Formula & Space group & Method & Remark & Result & experimental value \\
\hline
Nb5Ir & Cmmm & DFT-r2SCAN & - & mean atoms-in-molecules (AIM) basin volume for Nb 16.0 Å^3; mean atoms-in-molecules (AIM) basin volume for Ir 23.1 Å^3 & - \\
Hf7B4C4 & Immm, No. 71 & DFT-r2SCAN & - & unscreened plasma frequency 3.33 eV; Fermi-surface rms average of v_F 5.93 ×10⁵ m/s; resistivity–mean free path product (ρλ) 27.6 ×10⁻¹⁶ Ω m²; smallest principal plasma frequency 1.38 eV; Drude plasma energy (maximum over directions) 4.01 eV; ρλ product along the best axis 19.6 ×10⁻¹⁶ Ω m² & - \\
Sc2MgIr & P4/mmm, No. 123 & DFT-r2SCAN & - & unscreened Drude plasma energy 3.88 eV; lowest unscreened intraband plasma energy over electric-field directions 2.78 eV; first (lowest) plasmon energy 11.80 eV; −ε_1/ε_2 at 633 nm 0.16; solar absorptance at zero transmittance 44 %; T_vis of a 10 nm film 33 % & - \\
YFeSi2 & P21/m, No. 11 & DFT-r2SCAN & - & volume dependence of the magnetic moment, ∂ln m/∂ln V 16.5; incompressibility K 102 GPa & - \\
V4Cr3 & Cm, No. 8 & DFT-r2SCAN & - & enthalpy of formation 0.04 eV per atom & - \\
Ce5NiPb3 & P63/mcm, No. 193 & DFT-r2SCAN & - & theoretical E_g^SOC 0.00 eV & - \\
CdB5O7F3 & Cmc21, No. 36 & r2SCAN shifted to the HSE06 gap & - & optical absorption edge at 1 μm⁻¹ (direct transitions only) 7.09 eV; theoretical onset–gap separation (E_onset − E_gap) 0.51 eV; optical absorption edge at 10 μm⁻¹ (direct transitions only) 7.49 eV; direct-transition absorption coefficient α(589 nm) 0.00 per μm; limiting efficiency of a 0.5-micrometre-thick solar cell based on the direct absorption spectrum 0.0 % & - \\
V6NiAu & Pm-3, No. 200 & DFT-r2SCAN & - & bulk modulus B 176 GPa & - \\
Ba2GeO4 & P21/m, No. 11 & DFT-r2SCAN & - & b-axis hole effective mass 2.7 mₑ; hole effective mass along [101] 7.3 mₑ & - \\
Ba4BiAs2 & I-42d & r2SCAN+rVV10 & metallic, and in good metals electrons carry most of the heat & ratio of bulk to shear moduli (K/G) 2.36; longitudinal elastic wave velocity (v_l) 2.92 km/s; transverse sound velocity 1.52 km/s; average speed of sound 1.70 km/s; Θ_D 151 K; minimal lattice thermal conductivity (k_min) 0.30 W/m·K & - \\
C6H18O8P2Zn & C2/c, No. 15 & r2SCAN+rVV10 & - & elastic constant C11 16.5 GPa; elastic constant C12 12.1 GPa; elastic constant C13 19.4 GPa; elastic constant C22 18.9 GPa; elastic constant C23 19.7 GPa; elastic constant C33 63.7 GPa & - \\
Ti2V2N3 & C2/m & DFT-r2SCAN & - & enthalpy of formation -1.51 eV per atom & - \\
CrHf3Se8 & R-3m, No. 166 & r2SCAN+rVV10 & - & size of the spin moment per chromium atom with spin-orbit interaction included 2.83 μ_B & - \\
Ra4ZrRu3O12 & R-3m & DFT-r2SCAN & - & electron effective mass m* 6.00 mₑ & - \\
Ba3Ti2VO9 & C2/m, No. 12 & r2SCAN+U & - & electron effective mass m* 1.00 mₑ & - \\
Bi3Se4 & C2/m, No. 12 & r2SCAN+rVV10 & - & enthalpy of formation -0.31 eV per atom & Bi3Se4 (R-3m): formation enthalpy = -204.5 kJ/mol (powder, 298 K, EMF of concentration cells) \\